formula & space group & case & theory & remark & result & experimental value \\
\hline
YSc2Ga2N5 & Imm2, no. 44 & +1.6% strain along [001], no Poisson relaxation & LDA & - & mean electron mass 0.30 m_e & - \\
cubic lead titanium oxide & Pm-3m, no. 221 & - & PBE & - & energy of formation -2.28 eV/atom & PbTiO3 (P4mm): formation enthalpy -1194 kJ/mol (298 K, Kubaschewski's thermochemical tables) \\
ordered Cd0.25Zn0.75O & R3m, no. 160 & - & MACE-MPA-0+D3(BJ) (machine-learned potential) & - & energy of formation -1.43 eV/atom & - \\
NbWCN & Pmm2, no. 25 & ε_biax = -4.5% in the (010) plane & PET-OMat-S (machine-learned potential) & - & lowest optical phonon at the zone centre (negative if imaginary) 208.0 cm⁻¹ & - \\
Sc2In2GaN5 & Cm, no. 8 & - & PBE & - & mean electron mass 0.21 m_e & - \\
ordered GaP0.75Sb0.25 & Amm2, no. 38 & - & r2SCAN & - & calculated smallest direct gap 0.434 eV & - \\
Ni3Zn3Ge2 & Pm, no. 6 & ε_biax = +1.5% in the (001) plane & PET-OMat-S (machine-learned potential) & - & energy relative to the unstrained cell 2.912 meV/atom; mean in-plane stress, positive in tension 2.411 GPa & - \\
MoTe2 & - & sheet & PBEsol & - & mean in-plane Young's modulus of the sheet 87.81 N/m & - \\
ordered In0.5Ga0.5Se & I222, no. 23 & - & PBE & - & energy of formation -0.43 eV/atom & - \\
AuZn3 & Pm-3m & - & MACE-MPA-0 (machine-learned potential) & - & lowest optical phonon at the zone centre (negative if imaginary) 56.00 cm⁻¹ & - \\
K5Sr2Bi3 & I4/mmm, no. 139 & constrained to the Rb5Sr2Bi3 lattice & HSE06 & - & calculated smallest direct gap 0.251 eV & - \\
ZnSnS2 & Pmm2, no. 25 & - & PBEsol & - & density 5.005 g/cm³; mean distance to the nearest neighbour 2.544 Å; lattice constant a 3.874 Å; lattice constant b 5.381 Å; lattice constant c 3.951 Å; mean distance from the Zn site to its 6 nearest neighbours 2.776 Å & - \\
OsFeSb3As & Pm, no. 6 & [010] axis strained uniaxially by +3% & SevenNet-l3i5 (machine-learned potential) & - & energy relative to the unstrained cell 3.157 meV/atom; uniaxial stress, positive in tension 1.545 GPa & - \\
ordered Sc0.8In0.2N & Immm, no. 71 & ε_biax = -1.6% in the (010) plane & PBE & - & energy relative to the unstrained cell 8.141 meV/atom; mean in-plane stress, positive in tension -6.833 GPa & - \\
MgZn2SeTe2 & Imm2, no. 44 & ε_biax = -0.8% in the (001) plane & PBEsol & - & energy relative to the unstrained cell 0.700 meV/atom; mean in-plane stress, positive in tension -0.478 GPa & - \\
Zn3O2Se & P-6m2, no. 187 & at p = 5 GPa & PBEsol & - & lattice constant a 3.412 Å; lattice constant c 16.91 Å; density 5.985 g/cm³; mean distance to the nearest neighbour 2.055 Å; mean distance from the Zn site to its first shell of neighbours 2.025 Å & - \\
SrFeO2 & P4/mmm, no. 123 & ε_biax = +1.6% in the (001) plane & PBEsol & - & lattice constant a 3.899 Å; lattice constant c 3.430 Å; density 5.587 g/cm³; mean distance to the nearest neighbour 2.111 Å; shortest distance from O to its first shell of neighbours 1.949 Å; longest distance from O to its first shell of neighbours 1.949 Å & unstrained SrFeO2 (P4/mmm): a = 3.991, c = 3.475 Å (295 K, synchrotron powder X-ray diffraction) \\
rock-salt magnesium selenide & - & [110] axis strained uniaxially by +1.5% & GW (G₀W₀@PBE) & - & calculated band gap 2.68 eV & unstrained MgSe (zinc blende, F-43m): band gap 4.05 eV (300 K) \\
SnGe2C3 & Cm, no. 8 & - & revPBE & doubtful: it includes the strain energy of another functional's geometry & energy of formation 0.56 eV/atom & - \\
NbC (niobium(IV) carbide) & P6_3/mmc, no. 194 & - & r2SCAN & - & volume 11.4 Å³/atom & NbC (Fm-3m): volume 11.16 Å³/atom (diffraction) \\
α-lithium nitride & - & +1% strain along [0001], no Poisson relaxation & HSE06@PBE & - & calculated smallest direct gap 2.232 eV & - \\
Si8CGe7 & C2 & +1.5% biaxial strain in the (001) plane, other dimensions held & AM05 & - & calculated band gap 0.31 eV & - \\
InGa3Se3S & P3m1, no. 156 & at p = 4 GPa & PBE+D3(BJ) & - & volume 22.5 Å³/atom & - \\
Na2ZnNbO4 & P-6m2, no. 187 & - & PW91 & - & volume 14.4 Å³/atom & - \\